Computed values

trigonal K2 S6 Sb2 Zr1 (No. 147) was studied in PBEsol (remark: without LO-TO splitting), where its highest-frequency Γ mode without LO–TO splitting equals 313 cm-1.
rhombohedral Al8 As1 P7 (No. 160) was studied in r2SCAN, where its directional harmonic mean hole mass ⟨1/m_h*⟩⁻¹ equals 0.427 mₑ.
Within PBEsol, Ni3Zn3Ge2 (Pmm2) is found to have a density of electronic states g(E) within roughly 0.2 eV on either side of the Fermi level of 0.388 states/eV per atom.
rhombohedral Al3 As2 Ga1 N2 (No. 160) was studied in PBEsol, where its ρ equals 4.283 g/cm^3, its mean nearest-neighbour distance equals 2.068 Å, its a-axis length equals 3.493 Å, its c lattice constant equals 36.16 Å and its average distance from the N site to its 4 nearest neighbors equals 2.034 Å.
Within PBEsol, hexagonal Nb1 Se2 Sn1 Te2 (No. 187) (pressure: 3 GPa) is found to have a theoretical band gap of 0.00 eV.
monoclinic Co1 Fe1 O8 W2 (No. 3) ((001)-plane biaxial strain: +1%) was studied in PBE, where its magnetic moment per atom equals 0.58 μB per atom.
Within PBEsol, Mn3Ni2AgP3 (Amm2) (-0.8% biaxial strain in the (001) plane) is found to have an a-axis length of 3.398 Å, a unit-cell parameter b of 9.930 Å, a c lattice constant of 6.356 Å, a ρ of 7.478 g/cm^3, a mean nearest-neighbour distance of 2.249 Å and a shortest Ag nearest-neighbour distance of 2.387 Å.
cubic neodymium hexaboride (No. 221) (pressure: 2.5 GPa) was studied in SCAN, where its magnetic moment per atom equals 0.48 μB per atom.
A 2D slab of S1 Se1 W1 was studied in PBEsol (remark: doubtful), where its electron affinity equals 3.29 eV.
In experiments on Ag (P63/mmc), the volume is 17.81 Å³/atom (diffraction). hcp silver (No. 194) was studied in PBE, where its average volume per atom equals 17.8 Å³/atom.
Within PBE, orthorhombic Al2 Ba1 O6 Zr1 (No. 44) is found to have a directional harmonic mean hole mass ⟨1/m_h*⟩⁻¹ of 1.276 mₑ.
Within LDA, post-perovskite CaRhO3 is found to have a density of electronic states g(E) within roughly 0.2 eV on either side of the Fermi level of 0.707 states/eV per atom, a near-E_F spin polarization of -10.20 % and a largest single-site spin moment (m_max) of 0.332 Bohr magnetons.
SnMgO2 (P21/m) was studied in PBE+D3(BJ), where its theoretical band gap equals 1.69 eV.
monoclinic Co1 Ru1 (No. 10) was studied in PBEsol, where its magnetic moment per atom equals 0.22 μB per atom.
Within LDA, a 2D slab of Mo1 Se1 Te1 (remark: doubtful) is found to have an electron affinity of 5.02 eV.
orthorhombic Mo1 S4 Zr1 (No. 65) (pressure: 1 GPa) was studied in PW91, where its density of electronic states g(E) within roughly 0.2 eV on either side of the Fermi level equals 0.767 states/eV per atom.
tetragonal Hg1 S4 Zn3 (No. 115) was studied in Stillinger-Weber (force field), where its average volume per atom equals 21.0 Å³/atom.
Within WC, TiNiCuAl (P4mm) (+2.4% biaxial strain in the (001) plane, other dimensions held) is found to have a magnetic moment per atom of 0.10 μB per atom.
As measured, Si0.75Ge0.25 (diamond-type random alloy, Fd-3m) has a highest zone-centre phonon of 502 cm⁻¹ (film, 300 K, Raman scattering). trigonal Ge1 Si3 (No. 156) was studied in PBE (remark: without LO-TO splitting), where its highest-frequency Γ mode without LO–TO splitting equals 481 cm-1.
Within LDA, tetragonal Hf3 O8 Zr1 (No. 111) is found to have a theoretical band gap of 4.25 eV.
tetragonal Co1 Ni2 Pt1 Ru4 (No. 123) was studied in r2SCAN, where its density of electronic states g(E) within roughly 0.2 eV on either side of the Fermi level equals 1.043 states/eV per atom, its near-E_F spin polarization equals 6.98 % and its largest single-site spin moment (m_max) equals 1.938 Bohr magnetons.
Experimentally, Bi2Te3 (R-3m) has a band gap of 0.13 eV (rhombohedral tetradymite, earlier experiments). Within r2SCAN, rhombohedral bismuth telluride (No. 166) is found to have a theoretical band gap of 0.45 eV.
tetragonal N6 Sc5 Y1 (No. 123) was studied in vdW-DF-cx (remark: doubtful: differences from other cells or methods may come from unequal k-meshes, smearings or other settings; without LO-TO splitting), where its highest-frequency Γ mode without LO–TO splitting equals 613 cm-1.
La2FeAlO6 (Fm-3m) was studied in vdW-DF2, where its largest single-site spin moment (m_max) equals 3.911 Bohr magnetons.
Experiment gives ZnO (P63mc) a volume of 11.90 Å³/atom (293 K, diffraction). Within PBE, rock-salt zinc oxide is found to have an average volume per atom of 10.1 Å³/atom.
Within r2SCAN, orthorhombic Ba3 O9 Ti2 Zr1 (No. 25) is found to have a theoretical band gap of 2.57 eV.
Within PBEsol, a 2D slab of Br2 Nb1 S1 Se1 is found to have a VBM depth below vacuum of 5.23 eV.
trigonal C5 Si5 Sn1 Ta1 (No. 156) was studied in PET-OMat-S (machine-learned potential), where its average volume per atom equals 12.8 Å³/atom.
Within PBE, trigonal Bi1 Br1 Hg1 Zn1 (No. 156) is found to have a density of electronic states g(E) within roughly 0.2 eV on either side of the Fermi level of 0.194 states/eV per atom and a mean Fermi speed of 3.408 10⁵ m/s.
Within vdW-DF2, tetragonal barium tritelluride (No. 113) is found to have a B_0 of 27 GPa.
Within PBE, cubic Eu3 O4 Sr1 (No. 221) is found to have a ΔH_f of -2.76 eV per atom.
tetragonal B1 Ga1 N2 (No. 115) was studied in r2SCAN, where its lowest optical phonon frequency at Γ (imaginary shown as negative) equals 341.4 cm-1.